DFT results

Cu2AlBSe4 (I-4) was studied in r²SCAN, where its a equals 5.426 Å, its unit cell dimension c equals 10.44 Å, its mass per unit volume equals 5.196 g/cm³ and its average nearest-neighbor distance equals 2.208 Å. Within HSE, Ag2LaMg (No. 166) is found to have a Debye temperature derived from elastic moduli of 205.7 K. Within GGA-PBEsol, RbNa2H2F (I4/mmm) is found to have a C13 of 11.85 GPa, a C33 of 40.67 GPa, a C44 of 10.33 GPa, a Voigt-Reuss-Hill Poisson ratio ν_VRH of 0.263, a longitudinal wave velocity of the polycrystalline aggregate of 4.259 km s⁻¹ and a S-wave velocity of the polycrystalline material of 2.415 km s⁻¹. Experiment gives AlGeLa (body-centred tetragonal, LaPtSi type, I41md) a resistivity of 68 μΩ cm (single crystal, 300 K). AlGeLa (No. 191) was studied in r²SCAN, where its basal-plane ρ_e-ph at 300 K equals 50.72 μΩ-cm, its ρ_ph(300 K) along c equals 64.13 μΩ-cm, its total EPC strength λ equals 0.464 and its electron mean free path at 300 K equals 5.850 nm. Hf2BSe (P63/mmc) (on the lattice of Hf2CSe) was studied in GGA-PBEsol, where its density of states N(E) averaged over approximately E_F ± 0.2 eV equals 0.426 states/eV per atom. P3Y2Zr (No. 139) (+1% biaxial strain in the (001) plane) was studied in GGA-PBEsol, where its mean atomic volume equals 20.8 Å³ per atom. Within HSE06+D3(BJ), Cl2V (No. 12) (+1.5% shear strain between [010] and [001]) is found to have a maximum phonon frequency at Γ (simulation cell) of 324.4 1/cm, a maximum atom-resolved spin moment of 2.596 Bohr magnetons, an E_strained − E_unstrained of 0.142 meV atom⁻¹ and a shearing stress (τ) of 0.147 GPa. Within PET-OMAD-S (machine-learned potential), AuCuPd8 (No. 65) is found to have a S-wave velocity of the polycrystalline material of 1.879 km s⁻¹ and a Debye temperature derived from elastic moduli of 259.5 K. CdPSb (No. 24) was studied in PET-OMAD-S (machine-learned potential), where its G_Hill equals 24.00 GPa, its VRH Young's modulus equals 59.68 GPa, its Voigt-Reuss-Hill Poisson ratio ν_VRH equals 0.243, its longitudinal wave velocity of the polycrystalline aggregate equals 3.507 km s⁻¹, its S-wave velocity of the polycrystalline material equals 2.043 km s⁻¹ and its Debye temperature derived from elastic moduli equals 229.2 K. Within GGA-PBEsol, Br2ClHK4 (No. 10) is found to have a calculated electronic band gap of 3.80 eV. Within HSE, Al3AsP2 (No. 156) (+0.75% uniaxial strain along [1-100]) is found to have a calculated direct band gap of 3.208 eV. Within GGA-PBEsol, Ag2AuNi5 (No. 42) is found to have a mean atomic volume of 12.8 Å³ per atom. L12 Pt3In (Pm-3m) (+2.25% uniaxial strain along [111], other dimensions held) was studied in optB88-vdW, where its lowest optical-branch frequency at the BZ center (negative for an imaginary mode) equals 82.73 1/cm. Within GGA-PBEsol, O2Sn (No. 87) (on the lattice of PbO2) is found to have a lowest optical-branch frequency at the BZ center (negative for an imaginary mode) of 75.27 1/cm. Ta (No. 229) (+2.4% uniaxial strain along [111]) was studied in PET-OMat-S (machine-learned potential), where its E_strained − E_unstrained equals 3.678 meV atom⁻¹ and its uniaxial normal stress (compression negative) equals 2.821 GPa. HfMo3N4 (No. 139) was studied in MACE-MPA-0 (machine-learned potential), where its lowest optical-branch frequency at the BZ center (negative for an imaginary mode) equals -158.4 1/cm. Within TM, Cd4Se5Sn (No. 139) is found to have a density of states N(E) averaged over approximately E_F ± 0.2 eV of 0.145 states/eV per atom. Al2Ca2Se5 (No. 164) was studied in HSE06+D3 (remark: without LO-TO splitting), where its highest-frequency Γ mode without LO–TO splitting equals 477 1/cm. Within r²SCAN, Ge6La2NiRh (No. 38) is found to have a mean atomic volume of 19.3 Å³ per atom. Si3Sn (No. 115) (at 2 GPa) was studied in WC, where its mean atomic volume equals 22.7 Å³ per atom. Within HISS, BaIn2Pt2 (No. 139) (at 3 GPa) (remark: without LO-TO splitting) is found to have a highest-frequency Γ mode without LO–TO splitting of 163 1/cm. Within BEEF-vdW, Ga2MgSe2Te2 (No. 5) is found to have a formation enthalpy of -0.65 eV/atom. Within r²SCAN, FeKO3 (No. 146) is found to have a lowest optical-branch frequency at the BZ center (negative for an imaginary mode) of 145.0 1/cm. Within GGA-PBEsol, AgMgSr2 (No. 38) is found to have a formation enthalpy of -0.14 eV/atom.